First-principles data

1. ordered Ge0.25Si0.75 [P3m1, No. 156]: DFT-PBEsol computed smallest direct gap 0.531 eV
2. ordered Hf0.5Zr0.5SnO4 [C2/m, No. 12]: DFT-PBE computed band gap 2.08 eV
3. SnSi2Ge3 [I-4m2, No. 119]: PET-OMat-S (machine-learned potential) shear modulus (Hill average) 38.66 GPa, Young's modulus (Hill average) 95.39 GPa, elastic constant C11 116.7 GPa, elastic constant C12 21.79 GPa, elastic constant C13 41.25 GPa, elastic constant C33 95.72 GPa
4. Na2BaV2O7 [Cmcm, No. 63]: DFT-r2SCAN magnetic moment 0.00 μB per atom
5. ordered MgSn0.5Si0.5O3 [R3, No. 146]: MACE-MPA-0 (machine-learned potential) (remark: without LO-TO splitting) highest zone-center phonon 679 cm⁻¹
6. CrNi2P2O8 [P21/c]: PBE+U largest spin moment on one atom 3.770 μB
7. ordered CdSe0.375Te0.625 [Pm, No. 6], ordered, space group Pm, 50% unlike pairs: DFT-r2SCAN formation energy -0.62 eV per atom
8. ordered Hf0.5Zr0.25Ti0.25N [P2/m, No. 10]: revPBE (remark: doubtful: it includes the strain energy of another functional's geometry) formation energy -1.51 eV per atom
9. CsGaF4 [I-4m2, No. 119]: DFT-PBEsol formation energy -2.69 eV per atom
10. ordered Ga0.5Al1.5O3 [R-3, No. 148], ε_biax = +2% in the (0001) plane: MACE-MPA-0+D3(BJ) (machine-learned potential) energy relative to the unstrained cell 12.30 meV/atom, mean in-plane stress, positive in tension 10.23 GPa
11. Ga2SeTe2 [R-3m]: DFT (LDA) formation energy -0.24 eV per atom
12. CsCl-type InLa: PET-OMat-S (machine-learned potential) longitudinal speed of sound in a polycrystal 3.126 km/s, transverse speed of sound in a polycrystal 1.476 km/s, elastic Debye temperature 157.2 K
13. CuGaAsCl [R3m]: DFT (LDA) lowest optical phonon at the zone centre (negative if imaginary) 65.35 cm⁻¹
14. tellurium-I: DFT-PBEsol lattice constant a 4.314 Å, lattice constant c 5.964 Å, density 6.614 g/cm³, mean distance to the nearest neighbour 2.912 Å; vs measured: a = 4.46, c = 5.93 Å (A8), density = 6.24 g/cm³ (hexagonal (trigonal symmetry), 298 K)
15. LiFe6SnGe3 [R3m], -0.8% biaxial strain in the (0001) plane: DFT-PBEsol (remark: doubtful) spin polarisation near the Fermi level -51.30 %
16. ThNi2 [P6/mmm, No. 191], using the ThCu2 cell parameters: DFT-r2SCAN magnetic moment 0.00 μB per atom
17. EuSnN2 [P3m1, No. 156], ε_biax = -3% in the (10-10) plane: MACE-MPA-0 (machine-learned potential) energy relative to the unstrained cell 3.765 meV/atom, mean in-plane stress, positive in tension -1.329 GPa
18. HfZrS2Se2 [Pm]: r2SCAN+rVV10 lowest optical phonon at the zone centre (negative if imaginary) 64.90 cm⁻¹
19. Ga2NP [R3m, No. 160]: DFT-r2SCAN density of states within about 0.2 eV of the Fermi level 0.060 states/eV per atom
20. TaNb2Ru9 [Cmmm, No. 65], ε_biax = +1.6% in the (100) plane: PET-OMat-S (machine-learned potential) volume 15.1 Å³ per atom
21. TiPd4Te6Se4 [P3m1, No. 156]: rev-vdW-DF2 density of states within about 0.4 eV of the Fermi level 0.509 states/eV per atom
22. CdMnCl4, sheet, +1.2% biaxial strain in its plane: DFT-HSE06 magnetic moment 0.83 μB per atom
23. SrMg2P2 [P-3m1, No. 164]: MACE-MPA-0 (machine-learned potential) volume 23.0 Å³ per atom
24. PtAuZn2Ge2 [R3m, No. 160]: PET-OMat-S (machine-learned potential) shear modulus (Hill average) 12.00 GPa, Young's modulus (Hill average) 34.52 GPa, elastic constant C11 114.9 GPa, elastic constant C12 85.05 GPa, elastic constant C13 80.01 GPa, elastic constant C33 114.3 GPa
25. rock-salt HfN [Fm-3m]: DFT-PBEsol lattice constant a 4.507 Å, density 13.97 g/cm³, mean distance to the nearest neighbour 2.253 Å; vs measured: a = 4.51 Å (NaCl type, powder, 302 K, X-ray diffraction), density = 13.8 g/cm³
26. NaMo6Se8 [R-3], -2.4% biaxial strain in the (0001) plane: PET-MAD-S 1.6 (machine-learned potential) volume 20.7 Å³ per atom; vs measured: unstrained NaMo6Se8 (R-3): volume = 20.66 Å³/atom (300 K, diffraction)
27. PbVO2Se [P4/mmm, No. 123]: PET-OMat-S (machine-learned potential) elastic constant C44 25.32 GPa
28. SnSb2Te4, freestanding sheet: PBE0@PBE computed band gap 1.25 eV
29. Li2O (lithium oxide) [Pn-3m, No. 224]: DFT (LDA) density 1.462 g/cm³, mean distance to the nearest neighbour 1.766 Å, lattice constant a 4.079 Å, mean distance from the Li site to its 2 nearest neighbours 1.766 Å; vs measured: Li2O (Fm-3m): density = 2.013 g/cm³ (given as specific gravity)
30. Sr2ScBiO6 [P4/mmm, No. 123], using the Sr2ScNbO6 cell parameters: DFT-HSE06 (remark: doubtful: the step to a band edge, which was taken from another method's bands, may not hold here) computed smallest direct gap 1.076 eV
31. PrZnPO [R-3m, No. 166], using the GdZnPO cell parameters: DFT-PBEsol density of states within about 0.2 eV of the Fermi level 1.620 states/eV per atom, spin polarisation near the Fermi level 100 %, largest spin moment on one atom 1.845 μB
32. SnSi2O6 [C2]: PBE0@PBE computed smallest direct gap 6.359 eV